Computed values

Compound	Space group	Case	Functional	Result	experiment
SiO2	Ima2, no. 46	-	PBEsol	Hill shear modulus 18.39 GPa; E_Hill 44.74 GPa; Poisson's ratio (Hill) 0.216; longitudinal acoustic velocity (polycrystalline average) 5.273 km s⁻¹; v_t (polycrystal) 3.173 km s⁻¹	SiO2 (P3121): shear modulus = 44.3 GPa (295 K, Voigt-Reuss-Hill average of measured elastic constants); SiO2 (amorphous): Poisson's ratio = 0.17 (glass); SiO2 (amorphous, fused quartz): longitudinal speed of sound = 5968 m/s, or 5.968 km/s, transverse speed of sound = 3764 m/s; SiO2 (amorphous, vitreous): Young's modulus = 73 GPa (298 K)
CdZnO2	P3m1	-	PET-OMat-S+D3(BJ) (machine-learned potential)	Hill shear modulus 24.76 GPa; E_Hill 69.08 GPa; c11 137.8 GPa; c12 85.59 GPa; c13 91.34 GPa; c33 186.9 GPa	-
ThCo2Ge2	P4/nmm	-	SevenNet-0 (machine-learned potential)	Hill shear modulus 26.95 GPa; E_Hill 75.99 GPa; c11 176.5 GPa; c12 105.7 GPa; c13 133.4 GPa; c33 167.8 GPa	-
CuCl	F-43m, no. 216	using the CuBr cell parameters	MACE-MPA-0 (machine-learned potential)	Hill shear modulus 11.12 GPa; E_Hill 28.49 GPa; c11 34.14 GPa; c12 15.55 GPa; c44 12.53 GPa; Poisson's ratio (Hill) 0.282	unstrained CuCl (F-43m): Young's modulus = 24.8 GPa, C44 = 13.6 GPa (single crystal, 300 K); unstrained CuCl (cubic, F-43m): C11 = 45.5 GPa; unstrained CuCl (sphalerite, F-43m): C12 = 36.3 GPa; unstrained CuCl (zincblende, F-43m): shear modulus = 8.78 GPa (Hill average from single-crystal stiffnesses, ultrasonic pulse), Poisson's ratio = 0.396 (Hill average from single-crystal stiffnesses, ultrasonic pulse)